B2 AgMg, +1.5% (111) biaxial strain | vdW-DF-C09 | V/N 18.2 A^3/atom; vs experimental value: unstrained AgMg (Pm-3m): volume = 18.00 Å³/atom (diffraction)
orthorhombic Pb3Si5 [#25], -2% (001) biaxial strain | DFT-r2SCAN | density of states N(E) averaged over approximately EF ± 0.2 eV 0.243 states/eV per atom | ⟨σ∥⟩ (tension positive) -1.417 GPa
tetragonal SnTiBa2O6 [#123], -1% (001) biaxial strain | MACE-MPA-0 (machine-learned potential) | E_strain 2.530 meV per atom | ⟨σ∥⟩ (tension positive) -3.004 GPa
ReSeTe, sheet | DFT-PBE | density of states N(E) averaged over approximately EF ± 0.2 eV 0.775 states/eV per atom
2H-tin(IV) sulfide [#164] | PBE+D3(BJ) | V/N 22.5 A^3/atom
1T-NbTe2 [P-3m1], +1.12% shear strain between [1-100] and [0001] | DFT (LDA) | density of states N(E) averaged over approximately EF ± 0.2 eV 0.635 states/eV per atom | Fermi velocity averaged over the Fermi surface 4.691 10⁵ m/s | E_strain 0.249 meV per atom | shearing stress 0.301 GPa
monoclinic magnesium metatitanate (MgTiO3) [#12] | DFT-r2SCAN | V/N 10.4 A^3/atom; vs experimental value: MgTiO3 (R-3): volume = 10.25 Å³/atom (diffraction)
Hf2Au [I4/mmm], +1.5% biaxial strain in the (001) plane | SCAN | density of states N(E) averaged over approximately EF ± 0.2 eV 0.399 states/eV per atom | Fermi velocity averaged over the Fermi surface 4.638 10⁵ m/s
HfZrMo4N6 [P312], -0.5% biaxial strain in the (0001) plane | DFT-PBE | density of states N(E) averaged over approximately EF ± 0.4 eV 0.317 states/eV per atom
trigonal ZnGePAs [#156] | MACE-MPA-0 (machine-learned potential) | V/N 22.0 A^3/atom
tetragonal SnMn6GeC2 [#123], uniaxial [001] strain of +2% | DFT-PBE | lattice constant a 3.834 angstrom | c lattice constant 7.854 angstrom | density 7.838 g/cm^3 | avg. NN distance rNN 2.082 angstrom | shortest Sn–neighbor distance in the first coordination shell 2.711 angstrom | d_max from Sn to its first coordination shell 2.830 angstrom
rhombohedral Mo2Ta2O11 [#166], uniaxial [11-20] strain of +0.75% | DFT (LDA) | effective mass of electrons 0.66 m_0
tetragonal ordered Zr0.5Ti0.5O2 [#119] | PBE0 | theoretical band gap 4.50 eV; vs experimental value: Zr0.5Ti0.5O2 (alloy, Pbcn): band gap = 3.65 eV (diffuse reflectance at room temperature)
HfZrO4 [P-4m2] | DFT-PBE | theoretical Eg (direct) 4.387 eV
Co2Si [P63/mmc] | DFT-PBEsol | formation enthalpy -0.46 eV atom⁻¹; vs experimental value: Co2Si (Pnma): formation enthalpy = -27.6 kcal/mol (298 K, listed as formation energy)
tetragonal lithium tantalate (LiTaO3) [#127] | WC (remark: doubtful: it includes the strain energy of another functional's geometry) | ΔE relative to R3c 77.28 meV per atom
tetragonal CrCaF4 [#140], ferromagnetic configuration | DFT-PBEsol | formation enthalpy -3.08 eV atom⁻¹
TiNbSiGe [Pmm2], -2% biaxial strain in the (001) plane | DFT-PBEsol | density of states N(E) averaged over approximately EF ± 0.2 eV 0.529 states/eV per atom | E_strain 14.68 meV per atom | ⟨σ∥⟩ (tension positive) -7.706 GPa
orthorhombic CoMnTe2 [#51], -2% (001) biaxial strain | AM05 | density of states N(E) averaged over approximately EF ± 0.2 eV 0.856 states/eV per atom | degree of spin polarisation around EF -0.06 % | maximum local spin moment 2.535 μB
rhombohedral ZnHgSeTe [#160], uniaxial [11-20] strain of +1% | PET-OMAD-S+D3(BJ) (machine-learned potential) | V/N 27.4 A^3/atom
orthorhombic Ni5Si3 [#65] | DFT-PBEsol | lowest optical-branch frequency at the BZ center (negative for an imaginary mode) -47.11 cm-1
orthorhombic Al4CuRh [#65], pressure: 15 GPa | vdW-DF-C09 | density of states N(E) averaged over approximately EF ± 0.2 eV 0.373 states/eV per atom
hexagonal indium(III) arsenide (InAs) [#194], pressure: 4 GPa | PBE+D3(BJ) | DOS(EF) 0.372 states/eV per atom | Fermi velocity averaged over the Fermi surface 8.038 10⁵ m/s
aluminum (Al) | r2SCAN+rVV10 | density of states N(E) averaged over approximately EF ± 0.2 eV 0.365 states/eV per atom | Fermi velocity averaged over the Fermi surface 14.93 10⁵ m/s | Hill shear modulus 41.57 GPa | E_VRH 108.7 GPa | C11 142.2 GPa | C12 69.84 GPa; vs experimental value: shear modulus = 25 GPa (approximate), Young's modulus = 70 GPa (thin rod), C11 = 108.2 GPa (fcc, single crystal, 298 K), C12 = 61.3 GPa (fcc)